Au$_{4}$PCl [P$\bar{1}$, #2]
functional: r2SCAN+rVV10
E$_{f}$: -0.15 eV per atom

CuFeO(AsO$_{4}$) [Pnma, #62]
functional: r2SCAN+U
altermagnetic (AM) stabilisation energy ΔE = min(E$_{non}$-AM) − min(E$_{AM}$): -12.4 meV per magnetic atom

V$_{2}$TcFe$_{2}$AlB$_{4}$ [Pmmm, #47]
functional: a learned potential, on a structure that the potential relaxed and DFT didn't
V$_{MLIP}$ (MLIP-relaxed geometry, not DFT-relaxed): 9.71 Å^3/atom
MLIP formation energy (MLIP-relaxed structure, no DFT relaxation): -0.374 eV per atom
MLP-predicted formation energy with respect to competing phases for a structure relaxed by the MLP only, without DFT: 175 meV/atom

Na$_{2}$ZnSnO$_{4}$ [I$\bar{4}$2m, #121]
functional: r2SCAN
volume: 14.3 Å^3/atom

Y$_{2}$RuO$_{6}$ [P2/c, #13]
functional: r2SCAN+rVV10
E$_{f}$: -2.65 eV per atom

Pt2IrO6 [P21/c]
functional: r2SCAN
volume: 10.7 Å^3/atom

HgReO3 [Pmma], no spin
functional: r2SCAN+rVV10
E$_{f}$: -1.40 eV per atom

Li$_{4}$Pb$_{3}$Ni$_{3}$Nb$_{2}$O$_{16}$ [P1, #1]
functional: r2SCAN+U
site magnetic moment (max.): 1.68 Bohr magnetons
magnetization: 0.00 T
min(E$_{non}$-FM) − E$_{FM}$: -2 meV per magnetic atom

BaCa2LaMnFeNb2O12 [Cc]
functional: r2SCANh
E$_{f}$: -2.99 eV per atom

LiCa$_{3}$OsO$_{6}$ [R$\bar{3}$c, #167]
functional: r2SCAN
site magnetic moment (max.): 1.31 Bohr magnetons
magnetization: 0.00 T
min(E$_{non}$-FM) − E$_{FM}$: -50 meV per magnetic atom
experiment: ordered moment = 2.2 μB (for Os, neutron powder diffraction)

NaFe$_{2}$SbO$_{6}$ [Pbcm, #57]
functional: r2SCAN+U
density ρ: 5.02 g/cm3
energy relative to the most stable decomposition products: 73 meV/atom

YTi3Sb4 [Fmmm]
functional: r2SCAN+rVV10
density ρ: 6.93 g/cm3
cohesive energy per atom: 4.58 eV per atom
electronic density of states at the Fermi level N(E$_{F}$): 0.347 per eV per atom

K4FeTe3 [Cc]
functional: r2SCAN
E$_{f}$: -0.93 eV per atom

GeV$_{3}$OS$_{4}$ [P$\bar{1}$, #2]
functional: r2SCAN+rVV10
volume: 16.3 Å^3/atom

MgFeIn4O8 [P2221]
functional: r2SCAN+U
remark: the magnetic order is undecided
site magnetic moment (max.): 3.48 Bohr magnetons
magnetization: 0.00 T
magnitude of the spin polarization at the Fermi level: 0.00 %
min(E$_{non}$-FM) − E$_{FM}$: -3 meV per magnetic atom

BiNi2TiO6 [C2]
functional: r2SCAN+U+rVV10
site magnetic moment (max.): 1.62 Bohr magnetons
magnetization: 0.00 T
min(E$_{non}$-FM) − E$_{FM}$: -25 meV per magnetic atom

Ti$_{2}$MnFeRuCu [P4/mmm, #123]
functional: r2SCAN
density ρ: 7.46 g/cm3
energy relative to the most stable decomposition products: 110 meV/atom
cohesive energy per atom: 4.86 eV per atom
electronic density of states at the Fermi level N(E$_{F}$): 0.56 per eV per atom

Cs$_{4}$Cu$_{5}$In$_{2}$HfF$_{24}$ [P$\bar{1}$, #2]
functional: r2SCAN+U
total magnetic moment per atom: 0.03 μB/atom

BaZn$_{4}$O$_{5}$ [I$\bar{4}$, #82]
functional: r2SCAN
density ρ: 5.86 g/cm3
energy relative to the most stable decomposition products: 71 meV/atom
cohesive energy per atom: 4.00 eV per atom

AgCuPtS2 [P21/c]
functional: r2SCAN+rVV10
volume: 18.1 Å^3/atom

Zr2OsIrSb [P3m1]
functional: r2SCAN
volume: 19.9 Å^3/atom

Ti$_{2}$VMoTe$_{5}$ [P2$_{1}$/m, #11]
functional: r2SCAN+rVV10
calculated energy band gap: 0.00 eV

orthorhombic chromium vanadate
functional: r2SCAN+U
incompressibility: 109 GPa
experiment: bulk modulus = 63 GPa (orthorhombic CrVO4-type (phase III), 300 K, high-pressure powder XRD)

magnesium sulfide [P4$_{2}$/mnm, #136]
functional: DD-RSH-CAM
calculated energy band gap: 5.64 eV

BaNi$_{9}$ [P$\bar{3}$, #147]
functional: r2SCAN
volume: 15.0 Å^3/atom

HfSnSe$_{3}$ [Pnma, #62], (102) surface
functional: r2SCAN
γ$_{surf}$: 0.12 J m-2

Cs$_{2}$Au$_{2}$Sn [P4$_{2}$/mmc, #131]
functional: r2SCAN
density ρ: 6.07 g/cm3
energy relative to the most stable decomposition products: 170 meV/atom
cohesive energy per atom: 2.53 eV per atom
electronic density of states at the Fermi level N(E$_{F}$): 0.27 per eV per atom

W2Re3C5 [P-6m2]
functional: r2SCAN
remark: with spin-orbit coupling
energy relative to the most stable decomposition products: 156 meV/atom

BaW$_{4}$O$_{12}$ [Im$\bar{3}$m, #229]
functional: r2SCAN
shear elastic modulus: 141.9 GPa
Young's modulus: 356 GPa

ScInHfS$_{5}$ [C2/c, #15]
functional: r2SCAN+rVV10
E$_{f}$: -1.57 eV per atom

Ca$_{2}$CuSe$_{3}$ [Pnma, #62]
functional: r2SCAN
total magnetic moment per atom: 0.00 μB/atom

AuWSe3 [P21/m]
functional: PET-MAD, harmonic, on a structure that the potential relaxed and DFT didn't
frequency of the softest zone-centre optic mode with a machine-learning interatomic potential (negative when imaginary): 5 cm^-1
MLIP highest zone-center phonon frequency without the non-analytical correction: 307 cm^-1
minimum phonon frequency over cell-doubling q-points with a machine-learned interatomic potential (negative values denote imaginary frequencies): -12 cm^-1
most negative phonon frequency (MLIP, 0 if no imaginary modes): -12 cm^-1
upper limit of the phonon spectrum predicted by an ML potential: 307 cm^-1